At the DFT-PBEsol level, orthorhombic ordered Cd0.5Hg0.5S0.5Se0.5 (#25) shows a shear modulus (Hill average) of 15.19 GPa, a Young's modulus (Hill average) of 41.78 GPa, a Poisson's ratio (Hill average) of 0.375, a longitudinal speed of sound in a polycrystal of 3.398 km/s, a transverse speed of sound in a polycrystal of 1.518 km/s and an elastic Debye temperature of 170.6 K. At the DFT-PBEsol level, monoclinic MgAgHBr2 (#10) shows a density of 4.760 g/cm³, a mean distance to the nearest neighbour of 2.385 Å, a lattice constant a of 3.669 Å, a lattice constant b of 3.815 Å, a lattice constant c of 7.502 Å and a β of the conventional cell of 103.3 °. At the AM05 level, rhombohedral WHfC2 (#166) shows a density of states within about 0.2 eV of the Fermi level of 0.274 states/eV per atom and a mean Fermi velocity of 6.254 10⁵ m/s. At the PET-OMAD-S+D3(BJ) (machine-learned potential) level, orthorhombic ordered InP0.25As0.75 (#35) (+1.2% biaxial strain parallel to (100)) shows a volume of 27.1 Å³/atom. At the DFT-PBE level, trigonal Ga2NAs (#156) shows a density of states within about 0.2 eV of the Fermi level of 0.147 states/eV per atom. At the DFT-PBE level, tetragonal FePt3 (#123) shows a volume of 14.9 Å³/atom. In experiments on FePt3 (Pm-3m), the volume is 14.42 Å³/atom (diffraction). At the DFT-PBEsol level, monoclinic ordered Sc0.5Al0.5N (#8) (using the InAlN2 cell parameters) shows a mean distance to the nearest neighbour of 1.970 Å and a mean distance from the Sc site to its 4 nearest neighbours of 2.107 Å. At the SevenNet-0 (machine-learned potential) level, trigonal Hg6Se5Te (#156) shows a shear modulus (Hill average) of 7.80 GPa, a Young's modulus (Hill average) of 21.96 GPa, an elastic constant C11 of 49.38 GPa, an elastic constant C12 of 37.15 GPa, an elastic constant C13 of 31.88 GPa and an elastic constant C33 of 59.92 GPa. According to MACE-MPA-0 (machine-learned potential), monoclinic ordered InP0.25As0.5Sb0.25 (#6) has a volume of 30.3 Å³/atom. According to MACE-MPA-0 (machine-learned potential), orthorhombic Al3As2P (#36) has a lowest optical phonon at the zone centre (negative if imaginary) of 88.80 cm⁻¹. According to DFT (r2SCAN), tetragonal HfSiO4 (#123) has a density of 8.027 g/cm³, a mean distance to the nearest neighbour of 2.055 Å, a lattice constant a of 3.395 Å, a lattice constant c of 4.856 Å and a mean distance from the Si site to its 8 nearest neighbours of 2.038 Å. Experimentally, HfSiO4 (hafnon (zircon type), I41/amd) has a density of 6.97 g/cm³. At the MACE-MPA-0 (machine-learned potential) level, monoclinic VCoSi2 (#4) shows an energy of formation of -0.47 eV/atom. According to DFT-PBEsol, monoclinic Ge3Hf3N8 (#6) has a theoretical smallest direct gap of 1.235 eV. According to DFT-PBEsol, Ge3Si5 (Amm2) (-2.4% uniaxial strain along [010], other dimensions held) has an energy relative to the unstrained cell of 6.725 meV/atom and a uniaxial stress, positive in tension of -4.308 GPa. According to DFT-PBE, Al3PN2 (Cmc21) (-1.5% uniaxial strain along [001]) has a volume of 13.1 Å³/atom. According to WC, trigonal ordered MgS0.75Te0.25 (#156) (remark: doubtful: it includes the strain energy of another functional's geometry) has an energy of formation of -1.25 eV/atom. According to DFT-PBEsol, Ru (at 2 GPa) has a change in volume of -0.563 %. At the DFT-PBE level, orthorhombic SnHfO4 (#30) (remark: doubtful: it includes the strain energy of another functional's geometry) shows an energy of formation of -2.52 eV/atom. According to DFT (r2SCAN), orthorhombic Cd3Pb3STe5 (#47) has an energy of formation of -0.41 eV/atom. At the DFT (r2SCAN) level, defect pyrochlore TaAgO3 (-1.2% biaxial strain parallel to (110)) shows a density of 8.029 g/cm³, a mean distance to the nearest neighbour of 2.091 Å, a shortest distance from O to its first shell of neighbours of 1.958 Å, a longest distance from O to its first shell of neighbours of 1.993 Å and a strain normal to the (110) plane of 0.994 %. As measured, unstrained TaAgO3 (perovskite type) has a density of 9.244 g/cm³ (X-ray cell volume). According to DFT (r2SCAN), tetragonal InYF6 (#123) (+1.5% biaxial strain parallel to (110)) has a mean electron mass of 0.59 m_e. According to PET-OMat-S (machine-learned potential), cubic CoZrF6 (Fm-3m) (+2% biaxial strain in the (110) plane) has an energy relative to the unstrained cell of 4.696 meV/atom and a mean in-plane stress, positive in tension of 2.127 GPa. According to GFN1-xTB (tight binding), trigonal TiO2 (#152) (under uniaxial strain of +0.5% in the [11-20] direction) has a mean electron mass of 2.00 m_e. Experiment gives unstrained TiO2 (anatase, I41/amd) an electron mass of 1 m_e (single crystal). At the DFT (r2SCAN) level, monoclinic NiRuGe2 (#4) shows an energy of formation of -0.23 eV/atom.